Simulation summary

1. TaHf2TiO8 (C222): r²SCAN (remark: not the ground state) ρ 7.406 g/cc, average nearest-neighbor distance ⟨dNN⟩ 2.002 Å, lattice parameter along the a axis 5.600 Å, lattice parameter b 10.22 Å, lattice constant c 5.594 Å, mean Ta-site bond distance (CN = 6) 1.995 Å
2. TiAg2S3 (Cc): PET-OMat-S (machine-learned potential) ΔEf -0.65 eV/atom
3. β-As2Te3 (R-3m), +2.25% biaxial strain in the (0001) plane: vdW-DF-C09 cell volume per atom 28.7 A^3/atom; vs expt.: unstrained As2Te3 (C2/m): volume = 28.25 Å³/atom (diffraction)
4. Ir3Co3Mo4 (P3m1): MACE-MPA-0 (machine-learned potential) cell volume per atom 13.9 A^3/atom
5. WSbBi (I4/mmm), uniaxial [001] strain of +1.6%, laterally clamped: SG4 density of states within about 0.2 eV of the Fermi energy 0.450 states/eV per atom
6. Lu3RuGa2Zn3 (P-62m): PBEsol B0 93 GPa
7. Ir6FeTi (P-6m2): PBEsol (remark: not the ground state; without LO-TO splitting) highest phonon wavenumber at q = 0 (without LO–TO splitting) 270 cm^-1
8. Al3InP3As (P3m1): PBEsol cell volume per atom 22.2 A^3/atom
9. Cd2AuPd5 (I4/mmm): SevenNet-l3i5 (machine-learned potential) GH 37.75 GPa, E_Hill 103.6 GPa, elastic stiffness c11 182.5 GPa, elastic stiffness c12 91.79 GPa, elastic stiffness c13 127.7 GPa, elastic stiffness c33 157.3 GPa
10. Co2ZrSb (P6_3/mmc): PBEsol B0 180 GPa
11. La3Sb2Te (P-3m1): HSE06 cell volume per atom 34.5 A^3/atom
12. Nb11Ta (Immm), (010) plane strained biaxially by +1%, remaining dimensions unchanged: r²SCAN average nearest-neighbor distance ⟨dNN⟩ 2.862 Å, shortest Nb nearest-neighbour distance 2.853 Å, maximum distance from Nb to its first-shell neighbors 2.906 Å
13. TaYN2O (P4mm): PBEsol (remark: doubtful: it relaxed to a cell whose proportions differ from the given one's by over 8%) harmonic mean of the directional hole effective masses 0.420 m_e
14. C15Bi2O15W3 (P-1), at 1.5 GPa: rVV10 (remark: without LO-TO splitting) highest phonon wavenumber at q = 0 (without LO–TO splitting) 2048 cm^-1
15. palmierite-type Ba3Nb2O8 (R-3m), +1% biaxial strain in the (0001) plane: r2SCAN0 computed bandgap 7.20 eV
16. Ga3In3NP4As (P1), (010)-plane biaxial strain: +1.5%: r²SCAN total energy per atom referenced to zero strain 4.665 meV/atom, mean in-plane stress σ∥ (positive = tensile) 2.297 GPa
17. AlY3La4O12 (P-1), (100)-plane biaxial strain: -2.4%: r²SCAN maximum distance from Al to its first-shell neighbors 1.987 Å, lattice strain Δd/d0 of the (100) planes 2.261 %
18. GaAsO3 (R3m): r2SCAN+D3(BJ) (remark: without LO-TO splitting) highest phonon wavenumber at q = 0 (without LO–TO splitting) 779 cm^-1
19. orthorhombic CrB, applied [001]–[100] shear of +3%: HSE06 density of states within about 0.2 eV of the Fermi energy 0.415 states/eV per atom, Fermi velocity averaged over the Fermi surface 4.885 10⁵ m/s, total energy per atom referenced to zero strain 7.205 meV/atom, σ_shear 9.554 GPa
20. MgZn3Hf4N8 (C2): RS-DDH computed smallest valence-to-conduction band gap at the same k-point 3.623 eV
21. InB3P4 (P-4m2): MACE-MPA-0 (machine-learned potential) lowest Γ-point phonon frequency excluding acoustic modes (imaginary reported as negative) 74.24 cm^-1
22. AlFe (Pm-3m), -2% axial strain in the [110] direction: HSE06 (remark: doubtful: the cells may be in different spin or electronic states, so their differences needn't come from the stated change) total magnetic moment per atom 0.47 μB/atom
23. Rb2K2CdBi2 (R-3m), +1% biaxial strain in the (10-10) plane: r²SCAN computed bandgap 0.64 eV
24. La2Cs2SSe3 (P3m1): PBEsol ΔEf -1.82 eV/atom